Relaxed structures from a DFT study of interstitial Mo in BaTiO3 (R3m)

They can include metastable forms and reference structures, such as a clean host or a free molecule. Learned potentials proposed many of the starting structures, and made any amorphous part.

A periodic cell (Ba12MoO36Ti12, charge -1, net moment 1 μB), relaxed in HSE06 with forces of up to 0.20 eV/Å left:
61
Lattice="-5.6797 6.5584 -4.6628 2.8399 8.198 4.6628 5.6797 6.5584 -4.6628" pbc="T T T"
Ba -0.067 9.832 -6.954
O 2.788 9.824 -6.918
O 1.511 12.247 -6.886
O -1.389 12.303 -6.903
O 1.474 17.196 -6.85
Ti 2.782 8.215 -5.818
Ti -0.056 13.077 -5.81
O 4.134 8.973 -4.656
O -2.777 6.468 -4.56
Ba -0.032 6.537 -4.571
O 2.707 6.539 -4.587
O 1.364 9.05 -4.567
Ba -2.841 11.42 -4.6
Ba 2.832 11.506 -4.624
Ba -0.015 16.374 -4.608
O -1.394 9.024 -4.491
O -0.001 11.42 -4.514
O 4.3 13.936 -4.472
O 1.465 13.96 -4.54
O 2.846 16.401 -4.498
Ti 0.022 9.818 -3.556
Mo -4.268 7.373 -3.437
Ti 5.618 9.865 -3.448
Ti 2.749 14.804 -3.383
O 2.81 3.312 -2.28
Ba 2.823 8.16 -2.338
O 5.631 8.279 -2.256
O -2.882 13.026 -2.253
Ba -0.036 13.087 -2.283
Ba 5.573 13.111 -2.311
O 1.434 15.536 -2.272
Ba -0.057 3.213 -2.249
O 1.426 5.712 -2.193
O -1.323 5.772 -2.159
O 0.104 8.193 -2.194
O -1.425 10.709 -2.155
O 1.429 10.68 -2.202
O 4.167 10.715 -2.183
O 2.801 13.089 -2.169
O -1.458 15.526 -2.229
O 4.188 15.602 -2.192
Ba -2.375 8.373 -1.87
Ti -2.902 11.446 -1.213
Ti 2.781 11.466 -1.207
Ti 0.045 6.449 -1.131
Ti -0.105 16.326 -1.133
Ba 8.008 14.52 -0.294
O 1.392 2.505 0.046
O -0.009 4.949 0.11
O 1.473 7.35 0.111
O 4.212 7.39 0.119
Ba 0.034 9.811 0.1
O 2.823 9.781 0.114
O -1.432 12.332 0.132
O 7.001 12.254 0.087
O 1.373 12.248 0.154
O 4.217 12.284 0.165
Ti 2.849 8.176 1.057
Ti -0.072 12.991 1.149
Ti 5.562 12.979 1.211
O 1.265 9.027 2.373

A periodic cell (Ba12MoO36Ti12, charge +6), relaxed in HSE06 with forces of up to 0.10 eV/Å left:
61
Lattice="-5.6797 6.5584 -4.6628 2.8399 8.198 4.6628 5.6797 6.5584 -4.6628" pbc="T T T"
O -2.855 9.798 -6.959
O -1.423 12.217 -6.932
O 1.367 12.269 -6.878
O 0.011 14.673 -6.882
Ti 0.108 13.093 -5.865
Ba 2.86 11.422 -4.703
Ba 0.085 16.382 -4.659
O -2.977 6.485 -4.608
Ba -0.391 6.708 -4.556
O -4.309 8.912 -4.611
O -1.443 9.073 -4.565
O 1.335 9.1 -4.592
Ba -2.782 11.375 -4.611
O -0.03 11.476 -4.56
O 4.267 13.897 -4.597
O -1.393 13.992 -4.576
O 4.226 8.93 -4.523
O 1.517 13.886 -4.541
O 2.897 16.325 -4.512
O 2.452 6.697 -4.346
Ti -0.03 9.822 -3.678
Ti 5.739 9.62 -3.647
Ti 2.914 14.693 -3.615
Ti 2.827 4.881 -3.089
Ba 6.036 12.814 -2.902
Ba 0.043 13.104 -2.355
Ba -0.071 3.259 -2.29
O -1.406 5.738 -2.27
Ba -2.872 8.14 -2.344
O 0.003 8.134 -2.264
Ba 2.836 8.166 -2.251
O -2.756 13.051 -2.325
Ba 2.857 17.947 -2.281
O 5.621 17.939 -2.266
O -4.125 10.598 -2.218
O -1.357 10.624 -2.197
O 1.514 10.765 -2.198
O 1.328 15.573 -2.217
O 1.418 5.691 -2.114
O 4.21 10.745 -2.094
O 4.378 15.255 -2.062
O 3.064 13.113 -2.048
Ti -0.084 6.572 -1.365
Ti -2.672 11.316 -1.294
Ti -0.094 16.257 -1.282
Mo 2.825 11.384 -1.156
Ti 5.761 16.453 -1.21
Ti 4.788 13.714 -0.852
O 6.352 12.718 -0.225
O 1.244 12.294 0.036
Ba 8.428 14.645 0.001
O -0.022 4.662 0.053
O 1.584 7.492 0.061
Ba 0.039 9.743 0.071
O 2.865 10.025 0.058
O -1.549 12.265 0.111
O 3.918 12.51 0.22
Ti -0.13 13.042 1.019
Ti 2.972 8.005 1.169
O 4.25 9.027 2.369
O 1.348 8.985 2.535

A periodic cell (Ba12MoO36Ti12, net moment 2 μB), relaxed in DD-RSH-CAM with forces of up to 0.11 eV/Å left:
61
Lattice="-5.6797 6.5584 -4.6628 2.8399 8.198 4.6628 5.6797 6.5584 -4.6628" pbc="T T T"
O -1.291 12.276 -6.922
O 1.451 12.338 -6.888
O 0.002 14.676 -6.94
O 1.342 16.999 -6.924
O 2.837 9.861 -6.839
Ti 0.106 13.127 -5.95
Ti 2.88 8.307 -5.86
Ba -2.417 11.218 -4.938
O -2.82 6.52 -4.578
Ba -0.031 6.559 -4.612
O -4.28 8.98 -4.603
O 4.265 9.003 -4.554
Ba 2.888 11.488 -4.606
O 1.399 13.941 -4.598
O 2.784 16.323 -4.553
O 2.835 6.492 -4.461
O -1.283 8.954 -4.541
O 1.457 9.019 -4.472
O 0.109 11.388 -4.546
O 4.16 13.97 -4.471
Ti 5.755 9.734 -3.563
Ti 2.749 14.786 -3.615
Ti 0.081 9.791 -3.528
Ba 0.02 3.268 -2.313
Ba 2.878 8.143 -2.3
Ba -2.764 8.186 -2.348
Ba 0.002 13.042 -2.346
O -1.372 15.585 -2.26
O 0.053 17.911 -2.257
Ba 2.897 17.994 -2.35
O -1.324 5.764 -2.176
O 0.049 8.118 -2.176
O -1.409 10.621 -2.247
O 1.41 10.6 -2.169
O 4.153 10.674 -2.164
O -2.732 13.261 -2.24
O 1.371 15.527 -2.246
O 4.227 15.698 -2.159
O 1.432 5.722 -2.144
O 2.705 13.021 -2.149
Ba 5.195 13.393 -2.012
Ti -0.003 16.283 -1.282
Ti 0.064 6.514 -1.242
Ti -2.836 11.447 -1.249
Ti 2.769 11.371 -1.204
Ba -0.025 9.793 0.05
Ba 5.646 9.854 -0.023
Ba 8.495 14.729 -0.012
O -0.005 4.841 0.149
O 4.228 7.402 0.075
O 2.82 9.822 0.137
O -1.358 12.328 0.14
O 7.052 12.303 0.09
O 1.444 7.401 0.17
O 1.366 12.286 0.169
O 4.285 12.309 0.196
Ti 2.918 8.171 1.111
Ti -0.004 13.093 1.07
Ti 5.721 13.074 1.095
Mo 1.491 5.673 1.388
O 1.324 9.083 2.495

A periodic cell (Ba12MoO36Ti12, charge -1, net moment 1 μB), relaxed in DD-RSH-CAM with forces of up to 0.20 eV/Å left:
61
Lattice="-5.6797 6.5584 -4.6628 2.8399 8.198 4.6628 5.6797 6.5584 -4.6628" pbc="T T T"
Ba -0.072 9.848 -6.968
O 2.781 9.835 -6.89
O 1.49 12.263 -6.871
O 1.459 17.17 -6.881
Ti -0.028 13.051 -5.694
O -4.194 9.069 -4.738
Ba -0.045 6.535 -4.587
O -2.839 6.576 -4.565
O 4.215 8.991 -4.609
Ba -2.817 11.392 -4.608
Ba 2.876 11.505 -4.615
O 2.709 6.433 -4.544
O -1.31 9.069 -4.465
O 1.433 9.065 -4.546
O 0.018 11.446 -4.509
O 2.828 16.395 -4.488
O 1.478 13.979 -4.449
O 4.225 13.999 -4.39
Ti 2.81 4.888 -3.469
Ti 5.673 9.687 -3.481
Ti 0.077 9.787 -3.521
Mo -4.35 7.467 -3.406
Ti 2.781 14.769 -3.424
O 4.14 5.611 -2.324
Ba 2.825 8.159 -2.329
O -2.92 13.021 -2.257
Ba -0.022 13.075 -2.258
Ba 5.591 13.074 -2.326
O -0.018 17.929 -2.277
O 1.396 5.681 -2.214
O -1.335 5.817 -2.151
O 0.122 8.229 -2.215
O 1.454 10.709 -2.189
O 4.184 10.683 -2.192
O 2.82 13.103 -2.151
O -1.442 15.538 -2.23
O 1.383 15.574 -2.196
O 5.549 8.141 -2.112
O -1.449 10.729 -2.149
O 4.213 15.653 -2.14
Ba -2.376 8.342 -1.919
Ti -0.105 16.359 -1.257
Ti -2.922 11.432 -1.222
Ti 2.874 11.479 -1.194
Ti 5.606 16.466 -1.231
Ti 0.088 6.386 -1.134
Ba 8.066 14.542 -0.278
O 0.026 4.965 0.048
Ba 5.656 9.822 0.031
O 1.436 7.361 0.102
Ba 0.036 9.849 0.055
O 2.802 9.756 0.115
O 4.178 12.229 0.13
O 6.983 12.227 0.055
O -1.45 12.354 0.129
O 4.155 7.36 0.158
O 1.302 12.327 0.173
Ti 2.81 8.157 1.048
Ti -0.121 13.082 1.128
Ba 2.784 11.444 2.347
O 1.26 9.049 2.384

A periodic cell (Ba12MoO36Ti12, charge +4, atomic moments summing to 1.9 μB), relaxed in r2SCAN with forces of up to 0.36 eV/Å left:
61
Lattice="-5.6797 6.5584 -4.6628 2.8399 8.198 4.6628 5.6797 6.5584 -4.6628" pbc="T T T"
Ba -0.012 13.082 -9.233
O 1.357 12.251 -7.023
O -0.055 14.731 -6.89
O -2.906 9.791 -6.848
O 1.477 17.222 -6.825
Ti -0.15 13.154 -5.706
Ba 2.362 11.216 -4.963
O -2.873 6.49 -4.592
Ba -0.039 6.515 -4.626
O 1.298 8.943 -4.562
O -4.314 8.98 -4.551
O -0.137 11.416 -4.565
O -1.419 13.928 -4.59
O 1.378 13.895 -4.59
O 2.837 16.325 -4.559
O 2.799 6.498 -4.456
O -1.476 8.959 -4.548
O 4.251 9.014 -4.513
O 4.225 13.812 -4.53
O 1.356 18.844 -4.405
Ti -0.17 9.716 -3.549
Ti 5.62 9.65 -3.47
Ti 2.656 14.809 -3.466
Ti 4.238 12.29 -3.413
Ti 2.897 4.959 -3.323
Ba -2.909 8.12 -2.257
Ba 2.749 8.181 -2.29
O 4.293 10.702 -2.291
Ba -0.037 13.067 -2.275
O 2.863 13.087 -2.312
O 1.401 15.541 -2.284
O 5.624 17.894 -2.253
Ba 2.76 17.991 -2.301
Ba -0.087 3.25 -2.218
O -1.438 5.704 -2.235
O 1.343 5.695 -2.197
O 4.188 5.735 -2.179
O -0.053 8.155 -2.22
O -1.418 10.59 -2.214
O 1.53 10.688 -2.192
O -2.747 13.089 -2.213
O 4.275 15.497 -2.216
O -1.4 15.575 -2.232
Ba 6.106 13.26 -1.863
Ti -0.072 6.514 -1.286
Ti -2.774 11.352 -1.187
Ti 5.588 16.339 -1.209
Ti -0.134 16.389 -1.171
Mo 2.748 11.411 -0.982
O 4.145 12.23 0.007
Ba 2.73 4.888 0.111
Ba -0.05 9.732 0.101
O 2.818 9.811 0.12
Ba 5.646 9.867 0.054
O -1.413 12.229 0.086
O 1.383 12.236 0.096
O -0.098 4.93 0.169
O 1.469 7.387 0.168
Ti -0.143 13.132 1.121
Ti 2.777 8.143 1.215
O 1.439 9.016 2.478

A periodic cell (Ba12MoO36Ti12, charge +3, atomic moments summing to 2.8 μB), relaxed in r2SCAN with forces of up to 0.21 eV/Å left:
61
Lattice="-5.6797 6.5584 -4.6628 2.8399 8.198 4.6628 5.6797 6.5584 -4.6628" pbc="T T T"
Ba -0.006 13.079 -9.22
O 1.349 12.253 -7.004
O -2.888 9.784 -6.831
O 1.464 17.211 -6.84
Ti -0.203 13.09 -5.758
Ba 2.362 11.225 -4.937
O -2.865 6.493 -4.579
O 1.3 8.944 -4.562
O -0.143 11.431 -4.587
O -1.426 13.928 -4.581
O 1.403 13.916 -4.573
O 2.839 16.328 -4.557
O 2.815 6.524 -4.471
O -4.316 8.99 -4.548
O -1.461 8.967 -4.526
O 4.247 9.036 -4.506
O 4.232 13.82 -4.522
O 1.374 18.836 -4.431
Ti 5.636 9.644 -3.459
Ti -0.138 9.731 -3.503
Ti 2.643 14.802 -3.485
Ti 2.795 4.883 -3.431
Ti 4.216 12.285 -3.41
Ba -2.912 8.115 -2.26
Ba 2.757 8.18 -2.289
O 4.284 10.722 -2.254
Ba -0.04 13.069 -2.288
O 2.855 13.098 -2.314
O 1.396 15.546 -2.263
O 5.628 17.916 -2.257
Ba 2.734 17.981 -2.31
Ba -0.078 3.244 -2.226
O -1.435 5.697 -2.225
O 1.353 5.703 -2.194
O 4.2 5.749 -2.183
O -0.059 8.136 -2.222
O 5.624 8.186 -2.23
O -1.426 10.584 -2.217
O 1.445 10.639 -2.232
O -2.744 13.046 -2.184
O 4.288 15.51 -2.21
O -1.4 15.566 -2.214
Ba 6.108 13.275 -1.901
Ti -0.056 6.509 -1.268
Ti -2.785 11.369 -1.192
Ti 5.591 16.34 -1.199
Ti -0.109 16.376 -1.17
Mo 2.73 11.431 -1.024
Ba 2.798 14.716 0.024
Ba 2.745 4.89 0.09
Ba -0.05 9.745 0.085
O 2.812 9.776 0.14
Ba 5.639 9.842 0.052
O -1.394 12.226 0.095
O 1.399 12.246 0.099
O 4.242 12.274 0.124
O -0.103 4.936 0.177
O 1.451 7.369 0.171
Ti -0.134 13.125 1.128
Ti 2.799 8.193 1.161
O 1.441 9.035 2.481

A periodic cell (Ba12MoO36Ti12, charge +5, atomic moments summing to 0.9 μB), relaxed in r2SCAN:
61
Lattice="-5.6797 6.5584 -4.6628 2.8399 8.198 4.6628 5.6797 6.5584 -4.6628" pbc="T T T"
Ba 0.078 13.055 -9.214
O 1.406 12.316 -6.853
O -1.398 12.382 -6.869
O 0.039 14.771 -6.889
O 1.492 17.224 -6.908
Ba -0.381 10.068 -6.549
Ti 0.084 13.178 -5.887
Mo 2.95 8.15 -5.64
O 2.861 6.606 -4.652
O 1.532 8.961 -4.679
Ba 0.033 6.571 -4.624
O 4.247 8.987 -4.637
Ba -2.819 11.495 -4.602
Ba 2.859 11.453 -4.619
O 4.281 13.938 -4.561
Ba 0.101 16.379 -4.583
O 1.433 18.869 -4.564
O -2.828 6.538 -4.544
O -4.272 9.023 -4.531
O -1.337 13.931 -4.505
O 1.483 13.949 -4.544
O 2.918 16.431 -4.511
O -1.384 9.027 -4.449
O 0.044 11.428 -4.445
Ti -2.643 4.979 -3.472
Ti 5.868 9.882 -3.451
Ti 2.891 14.557 -3.504
Ti 4.26 17.211 -3.459
Ti -0.089 9.892 -3.386
Ba 0.051 3.235 -2.3
O 2.778 3.303 -2.256
O 1.434 5.721 -2.269
O 0.085 8.095 -2.256
Ba 2.943 8.156 -2.262
O 1.583 10.652 -2.253
Ba 5.741 13.124 -2.323
O 4.293 15.674 -2.307
O 5.611 17.986 -2.305
O -1.384 5.695 -2.243
Ba -2.765 8.182 -2.238
O -1.355 10.641 -2.17
O 4.329 10.684 -2.245
O -2.776 13.094 -2.199
Ba 0.094 13.065 -2.242
O 2.917 13.132 -2.245
O -1.402 15.544 -2.185
O 1.377 15.63 -2.165
Ti 0.105 6.473 -1.204
Ti 2.999 11.419 -1.217
Ti -2.853 11.55 -1.196
Ti -0.01 16.256 -1.14
Ba 0.498 9.57 -0.23
O 0.041 4.871 0.088
O 1.563 7.306 0.108
O 3.008 9.798 0.098
O 1.419 12.316 0.125
O 4.326 12.333 0.071
O -1.405 12.226 0.153
Ti 3.039 8.13 1.135
Ti 5.657 12.965 1.204
O 1.337 9.082 2.455
